| formula | symmetry | system | functional | remark | result | experiment |
|---|---|---|---|---|---|---|
| Ba$_2$O$_6$PbSn | P4/mmm, #123 | biaxially strained by -0.5% in the (001) plane | DFT (r2SCAN) | - | strain energy E$_s$ 0.853 meV per atom; average of the two in-plane principal stresses (tension taken as positive) -1.500 GPa | - |
| trigonal Se | P3$_2$21, #154 | - | PBE+D3(BJ) | - | hole conductivity effective mass (directional harmonic mean) 0.235 m_0 | hole mass = 1.4 m_e (trigonal, density-of-states) |
| ordered GaTe$_{0.25}$Se$_{0.75}$ | P3m1, #156 | ε_[11$\bar{2}$0] = +2.4%, uniaxial | PBE+rVV10L | doubtful: the gap is so narrow that the bands may be inverted | electron effective mass 0.06 m_0 | - |
| ordered Ta$_{0.5}$Nb$_{0.5}$As | Imm2, #44 | biaxially strained by -0.5% in the (001) plane | DFT (r2SCAN) | - | a-axis lattice constant 3.425 Å; length of lattice vector b 3.439 Å; c lattice constant 11.82 Å; mass density 10.11 g cm⁻³; average nearest-neighbor distance 2.615 Å; shortest Nb–neighbor distance in the first coordination shell 2.617 Å | - |
| AgAl$_2$SbSn$_2$ | P$\bar{6}$m2, #187 | pressure: 1.5 GPa | DFT (PBE) | doubtful | average DOS within approximately ±0.2 eV of the Fermi level 0.344 states/eV per atom | - |
| 39R-CSi | R3m, #160 | biaxially strained by +3% in the (0001) plane | DFT (PBEsol) | - | hole conductivity effective mass (directional harmonic mean) 0.508 m_0; strain energy E$_s$ 32.23 meV per atom; average of the two in-plane principal stresses (tension taken as positive) 15.74 GPa | unstrained CSi (α, P63mc): hole mass = 1 m_e (weighted average) |
| matlockite-type BiBrO | - | - | r²SCAN+D3(BJ) | - | hole conductivity effective mass (directional harmonic mean) 0.987 m_0 | - |
| GeN$_8$Si$_2$Sn$_3$ | Pm, #6 | biaxially strained by +1.6% in the (010) plane | DFT (PBE) | doubtful | hole conductivity effective mass (directional harmonic mean) 6.448 m_0 | - |
| ordered CoSi$_{0.25}$Ge$_{0.75}$ | R3, #146 | biaxially strained by +3% in the (0001) plane | DFT (PBE) | - | average volume per atom 12.5 Å³/atom | - |
| HfIrSi$_2$ | Pmn2$_1$, #31 | - | DFT (PBE) | - | formation energy -0.65 eV per atom | - |
| ordered Mg$_{0.25}$Zn$_{0.75}$S | P3m1, #156 | biaxially strained by +0.75% in the (0001) plane | DFT (PBEsol) | - | minimum optical phonon frequency ω$_{min}$ at the Γ point (imaginary modes negative) 51.26 cm^-1 | - |
| AgCs$_2$F$_6$Y | Fm$\bar{3}$m, #225 | biaxially strained by +1.5% in the (110) plane | DFT (r2SCAN) | - | minimum optical phonon frequency ω$_{min}$ at the Γ point (imaginary modes negative) 35.48 cm^-1; mean high-frequency relative permittivity 2.380; orientationally averaged refractive index in the long-wavelength limit 1.543 | - |
| FeMnNi$_6$ | P4/mmm, #123 | - | SCAN | - | net magnetic moment μ 1.38 μB/atom | - |
| AlB$_5$N$_4$P$_2$ | Amm2, #38 | - | rev-vdW-DF2 | - | average volume per atom 11.9 Å³/atom | - |
| LiPZn | F$\bar{4}$3m, #216 | biaxially strained by +2% in the (001) plane | mBJ | - | hole conductivity effective mass (directional harmonic mean) 0.304 m_0 | - |
| AlAsIn$_3$P$_3$ | Pmmm, #47 | - | DFT (PBE) | - | average volume per atom 20.8 Å³/atom | - |
| Al$_2$HfO$_6$Sr | I$\bar{4}$2m, #121 | - | r²SCAN+rVV10 | doubtful: it includes the strain energy of another functional's geometry | formation energy -3.43 eV per atom | - |
| HfSe$_8$Sn$_2$Zr | - | sheet, in the HfZrSn$_2$S$_8$ lattice | r²SCAN+rVV10 | - | IP 5.78 eV | - |
| ordered AlAs$_{0.5}$Sb$_{0.5}$ | P3m1, #156 | - | DFT (PBEsol) | - | minimum optical phonon frequency ω$_{min}$ at the Γ point (imaginary modes negative) 33.67 cm^-1 | - |
| FeGa$_3$ | P4$_2$/mnm, #136 | biaxially strained by +3% in the (001) plane | GLLB-SC | - | calculated E$_{gap}$ 0.59 eV | - |
| cubic antiperovskite Ca$_3$OSn | - | shear strain of +6.75% between the [001] and [110] directions | DFT-LDA | - | calculated E$_{gap}$ 0.00 eV | - |
| CaCu5-type Ni$_5$Y | - | biaxially strained by +3% in the (0001) plane | MACE-MPA-0 (machine-learned potential) | - | average volume per atom 14.2 Å³/atom | unstrained Ni5Y (P6/mmm): volume = 13.65 Å³/atom (diffraction) |
| cubic O$_3$PbTi | - | - | DFT (r2SCAN) | without LO-TO splitting | maximum zone-center phonon frequency (no LO-TO splitting) 485 cm^-1 | O3PbTi (tetragonal, P4mm): highest zone-centre phonon = 794 cm⁻¹ (single crystal, A1(LO3) mode, Raman) |
| Cu | Fm$\bar{3}$m, #225 | - | DFT (PBE) | - | average DOS within approximately ±0.2 eV of the Fermi level 0.305 states/eV per atom; average electron speed at the Fermi level 10.79 10⁵ m/s; G$_H$ 53.55 GPa; Young's modulus (Voigt–Reuss–Hill average) 142.3 GPa; VRH Poisson's ratio 0.329; v$_L$ (polycrystal) 4.855 km s⁻¹ | shear modulus = 46 GPa (298 K, annealed), Young's modulus = 125 GPa (annealed), Poisson's ratio = 0.34 (fcc, 293 K), longitudinal speed of sound = 5010 m/s (298 K, rolled) |